DFT results

Within r2SCAN + spin-orbit coupling, cubic cesium strontium chloride (Pm-3m, no. 221) is found to have a valence split off energy of 0.061 eV, a valence spin splitting of 0.00 meV, a valence spin splitting coefficient α of 0.00 eV Å, a conduction spin splitting of 0.00 meV and a conduction spin splitting coefficient α of 0.00 eV Å.
Within r2SCAN+U, monoclinic LaCoF7 (P2_1/c, no. 14) is found to have a mean Bader charge (La) of 2.44 e, a mean Bader charge (Co) of 2.05 e and a mean Bader charge (F) of -0.64 e.
Ti(NO3)4 (P21/c) was studied in r2SCAN+rVV10, where its volume equals 12.2 Å³/atom. When it is measured, the volume is 13.18 Å³/atom (diffraction).
Within r2SCAN, NaInCl2F2 (P2/c) is found to have a field gradient Vzz (F) of 9.63 ×10²¹ V/m² and a field gradient's asymmetry (F) of 0.25.
Within r2SCAN+rVV10, Ac2Rh (R-3m) is found to have a resistivity times mean free path along worst axis of 22.9 ×10⁻¹⁶ Ω m² and a spin polarisation of current of -3 %.
orthorhombic Zr3IrCu2 (Cmmm, no. 65) was studied in r2SCAN, where its absorption of a small sphere in water (400 to 700 nm) equals 21 μm²/μm³ and its absorption of a small sphere in water (700 to 1350 nm) equals 4.3 μm²/μm³.
Within r2SCAN, monoclinic SrCaPd (P2_1/c, no. 14) is found to have an absorption of a small sphere in water (400 to 700 nm) of 40 μm²/μm³ and an absorption of a small sphere in water (700 to 1350 nm) of 7.2 μm²/μm³.
Within r2SCAN, orthorhombic La3Sc4Ga4 (Immm, no. 71) is found to have an elastic constant (C44) of 14.1 GPa, an elastic constant (C55) of 37.4 GPa and an elastic constant (C66) of 49.6 GPa.